{"compound": "orthorhombic F8MnNb", "space_group": "Cmmm", "method": "r²SCAN+U+rVV10", "largest atomic magnetic moment [μ_B]": 3.18, "J_s [T]": 0.00, "energy of the lowest non-ferromagnetic order relative to the ferromagnetic state [meV per magnetic atom]": -1}
{"compound": "triclinic CN2Tl2", "space_group": "P-1", "method": "r²SCAN+rVV10", "E_form [eV atom⁻¹]": 0.06}
{"compound": "cubic Cl4Cs3Fr", "space_group": "Im-3m", "method": "DFT-r2SCAN", "high-frequency dielectric constant ε_∞ (r2SCAN)": 2.81}
{"compound": "trigonal BiLaO6Ra2", "space_group": "P-3m1", "method": "r²SCANh", "atomic volume [Å³ per atom]": 21.0}
{"compound": "Cs2MnBr4F2", "space_group": "C2/m", "method": "r²SCAN+U", "theoretical direct band gap [eV]": 0.69}
{"compound": "orthorhombic AlNbNi", "space_group": "Cmcm", "method": "DFT-r2SCAN", "E_form [eV atom⁻¹]": -0.49}
{"compound": "cubic Cs2F6NaTl", "space_group": "Fm-3m", "method": "HSE06 under pressure (with r²SCAN's cells and pressures)", "HSE06 bandgap deformation potential dE_g/dlnV [eV]": -2.32, "volume deformation potential a_V of the smallest direct HSE06 gap [eV]": -2.32}
{"compound": "rhombohedral Cl6I3SSb", "space_group": "R-3m", "method": "r²SCAN+D4", "atomic volume [Å³ per atom]": 32.3}
{"compound": "monoclinic BCa3N4Y", "space_group": "C2/m", "method": "DFT-r2SCAN", "density ρ [g cm⁻³]": 3.48, "E_compound − E_competing phases [meV/atom]": 11, "atomization energy per atom [eV atom⁻¹]": 5.38}
{"compound": "monoclinic Hf3Ni3Sb4", "space_group": "Cm", "method": "r²SCAN+rVV10", "E_form [eV atom⁻¹]": -0.60}
{"compound": "hexagonal HgMg", "space_group": "P6_3/mmc", "method": "DFT-r2SCAN", "magnetic moment [Bohr magnetons per atom]": 0.00}
{"compound": "ZrIrGa", "space_group": "Pnma", "method": "DFT-PBE", "density ρ [g cm⁻³]": 11.15, "atomization energy per atom [eV atom⁻¹]": 6.20, "DOS at E_F [per eV per atom]": 0.53}
{"compound": "tetragonal CaLi2O4Si", "space_group": "I-42m", "method": "DFT-PBE", "atomic volume [Å³ per atom]": 10.6, "measured": "volume = 10.33 Å³/atom (diffraction)"}
{"compound": "monoclinic La3O10Re2", "space_group": "C2/m", "method": "DFT-PBE", "magnetic moment [Bohr magnetons per atom]": 0.00}
{"compound": "tetragonal BrIV", "space_group": "I4_1md", "method": "r²SCAN+U", "atomic volume [Å³ per atom]": 30.3}
{"compound": "rhombohedral AsF6Rb", "space_group": "R-3", "method": "r²SCAN+rVV10", "density ρ [g cm⁻³]": 3.98, "E_compound − E_competing phases [meV/atom]": -273, "atomization energy per atom [eV atom⁻¹]": 3.85}